scandium copper sulfide (ScCuS2) (P3m1), (11-20) surface plane, 5.6 Å thin film / hybrid DFT (HSE06) / calculated band gap: 2.04 eV; vs experimental value: bulk ScCuS2 (P3m1): band gap = 2.05 eV (powder, diffuse reflection spectroscopy)
Si / hybrid DFT (HSE06) / calculated band gap: 1.19 eV; vs experimental value: band gap = 1.17 eV (0 K)
indium aluminum nitride (In3AlN4) (Pmc2_1) / HSE06@PBE / calculated band gap: 1.24 eV
yttrium scandium aluminum oxide (Y2ScAlO6) (R3) / GW (G0W0 from PBEsol) / calculated band gap: 6.79 eV
intermetallic Ba2Sn (010) (Pnma), 11.4 Å thin film / DFT (LDA) / calculated band gap: 0.18 eV
indium gallium antimonide (InGaSb2), (11-20) thin film, ca. 9 Å thick / HSE06@PBE / calculated band gap: 1.37 eV
BeZnO2 (I-42d), (110) surface, 4.6 Å film / HSE06@PBE / calculated band gap: 4.39 eV
tantalum tin selenide (TaSn3Se8) (P2/m), free-standing 2D crystal, 2-layer / PBE+D3(BJ) / calculated band gap: 0.00 eV